Computed values

Task: estimate the DFT-PBEsol result for LuPO₄ [I4₁/amd] (in the LuVO₄ lattice).
Answer: electron effective mass 0.44 mₑ

Q: What does PBE0 give for SnGeO₄ [I4₁md] (+3% (001) biaxial strain, out-of-plane dimension fixed)?
A: The calculated direct band gap is 3.105 eV.

Q: What does MACE-MPA-0 (machine-learned potential) give for LaSbTe₃ [P2₁/m] (remark: without LO-TO splitting)?
A: The highest optical phonon frequency at Γ is 153 1/cm.

Task: estimate the DFT-PBE result for Ta₄Cr₂B [Fd3̄m].
Answer: unit-cell edge length a 11.88 Å

Task: estimate the DFT (r2SCAN) result for Hf₃ZrTiN₅ [Imm2] (+1.5% (001) biaxial strain, out-of-plane dimension fixed).
Answer: near-Fermi-level density of states (DOS, window half-width ≈ 0.2 eV) 0.340 states/eV per atom, energy relative to the unstrained structure 9.795 meV atom⁻¹ and ⟨σ∥⟩ (tension positive) 9.244 GPa

Task: estimate the DFT-PBE result for alpha-WSi₂ (-0.75% (100) biaxial strain).
Answer: lowest optical phonon frequency at Γ (imaginary shown as negative) 257.2 1/cm

Q: What does SevenNet-0 (machine-learned potential) give for Ge11Sn [Cm]?
A: The lowest optical phonon frequency at Γ (imaginary shown as negative) is 40.74 1/cm.

Q: What does DFT-PBE give for SbO₂ [Fm3̄m]?
A: The V/N is 13.0 Å3/atom.
In experiments on SbO2 (Pna21), the volume is 12.90 Å³/atom (diffraction).

Q: What does DFT (r2SCAN) give for SiO2 [Cc] (at 2 GPa)?
A: The calculated electronic band gap is 6.51 eV.
Experimentally, SiO2 (amorphous) at ambient pressure has a band gap of 8.9 eV (approximate).

Q: What does DFT-PBE give for MgCd₂Zn₃Se₆ [P31m] (remark: doubtful: it includes the strain energy of another functional's geometry)?
A: The formation energy is -0.71 eV/atom.

Task: estimate the DFT-PBEsol result for berthierite (FeSb₂S₄) (-0.8% [100] uniaxial strain) (remark: doubtful: the gap is so narrow that the bands may be crossed or inverted).
Answer: calculated direct band gap 0.422 eV

Task: estimate the GW (G0W0@PBE) result for SnSiO₄ [P6̄m2].
Answer: calculated direct band gap 5.632 eV

Task: estimate the CHGNet 0.3.0 (machine-learned potential) result for BaNi₂As₂ [C2/m] (-1% (001) biaxial strain).
Answer: energy relative to the unstrained structure 0.890 meV atom⁻¹ and ⟨σ∥⟩ (tension positive) -0.705 GPa

Q: What does DFT-PBEsol give for MnCo₃ [P2/m]?
A: The net spin moment is 2.06 μB/atom.
As measured, Co0.75Mn0.25 (alloy, Fm-3m) has a saturation moment per atom of 0.5 μB (magnetisation).

Q: What does DFT-PBE give for Cd₃STe₂ [I4/mmm]?
A: The formation energy is -0.32 eV/atom.

Q: What does AM05 give for HfZrN₂ [P3m1] (remark: doubtful: it includes the strain energy of another functional's geometry)?
A: The ΔE relative to the P3̄m1 configuration is -4.179 meV atom⁻¹.